Simulation summary

compound, space group, functional, result, measured
K7CaGd2B15O30, R32, r2SCAN, mean atomic volume 14.1 A^3/atom, "volume 13.95 Å³/atom (296 K, diffraction)"
Y11Rh4Ga9, Cmmm, r2SCAN, principal EFG component Vzz at the Rh site 17.2 ×10²¹ V/m²; electric field gradient asymmetry η at the rhodium nucleus 0.46, -